triclinic Rb<sub>3</sub>LuBrCl<sub>5</sub> [P1] by r²SCAN+D3(BJ)-ATM+SOC -> volume 34.3 Å³ per atom
TaNb3Au6 [Amm2] by r²SCAN+SOC (remark: doubtful: it includes the strain energy of another functional's geometry) -> formation energy -0.16 eV per atom
monoclinic GeS<sub>2</sub> [P2<sub>1</sub>] by r²SCAN+SOC -> formation energy -0.31 eV per atom; vs expt.: GeS2 (P21/c): formation enthalpy = -125 kJ/mol, or -0.431 eV per atom (at 298 K, by fluorine bomb calorimetry)
rhombohedral ordered In<sub>0.6</sub>Al<sub>0.4</sub>P [R3m] by DFT-PBEsol (remark: without LO-TO splitting) -> highest optical phonon frequency at Γ 439 cm-1
Ta2PtCu3 [R-3m] by DFT (LDA) -> density of states within about 0.2 eV of the Fermi energy 1.127 states/eV per atom
tetragonal Ti<sub>3</sub>Ag [P4/mmm] by MACE-MPA-0 (machine-learned potential) (remark: without LO-TO splitting) -> highest optical phonon frequency at Γ 235 cm-1
tetragonal CsRbOsO<sub>4</sub> [I-4] by SCAN+rVV10 -> CBM effective mass 3.17 m_0
Cs2KNaOI2 [Immm], +2.4% biaxial strain in the (001) plane by DFT-r2SCAN -> unit-cell parameter a 4.960 Å, b 5.934 Å, c-axis length 18.83 Å, mass density 3.582 g/cc, mean nearest-neighbour (NN) spacing 2.937 Å, shortest bond length from O to its first coordination sphere 2.480 Å
tetragonal YAu<sub>2</sub>Mg<sub>2</sub> [I4/mmm] by DFT-HSE06 -> formation energy -0.64 eV per atom
tetragonal TiV<sub>2</sub> [I4/mmm] by DFT-PBEsol -> Debye temperature from elastic constants 358.4 K
orthorhombic MgB<sub>2</sub>C<sub>2</sub> [Pnnm], P = 5 GPa by DFT-PBEsol (remark: without LO-TO splitting) -> highest optical phonon frequency at Γ 1180 cm-1
In2Al3P5 [I-4m2], at 3 GPa by DFT-PBEsol -> lowest ω<sub>opt</sub>(Γ) (< 0 if imaginary) 53.36 cm-1
cubic YScPdCu [F-43m] by SevenNet-0 (machine-learned potential) -> volume 19.8 Å³ per atom
LaN [P63/mmc] by DFT-PBEsol -> formation energy -1.16 eV per atom; vs expt.: LaN (Fm-3m): formation enthalpy = -71.5 kcal/mol (298 K)
trigonal InAl<sub>3</sub>P<sub>3</sub>Sb [P3m1] by TASK -> hole effective mass (harmonic mean over directions) 0.307 m_0
tetragonal Al<sub>4</sub>Pb [I4/m] by TPSS -> formation energy 0.25 eV per atom
tetragonal TaAu [P4/mmm], at the lattice parameters of TaPt by DFT-HSE06 (remark: without LO-TO splitting) -> highest optical phonon frequency at Γ 180 cm-1
GaPTe2Se2 [P1] by DFT-r2SCAN -> CBM effective mass 0.64 m_0
full-Heusler Co<sub>2</sub>MnGa, [110] axis strained uniaxially by +0.8% by MACE-MPA-0 (machine-learned potential) -> volume 11.9 Å³ per atom
ZrTaZn4 [F-43m] by SCAN+rVV10 -> density of states within about 0.2 eV of the Fermi energy 0.932 states/eV per atom
cubic Mo<sub>2</sub>Ru [Fd-3m] by HSE12s -> volume 15.0 Å³ per atom
tetragonal B<sub>2</sub>PSb [I-42d] by DFT-PBEsol -> formation energy 0.02 eV per atom
TaHf2AlB8 [P6/mmm] by AM05 -> formation energy -0.73 eV per atom
orthorhombic LuAlO<sub>3</sub> [Imma] by DD-PBE0 -> calculated band gap 6.86 eV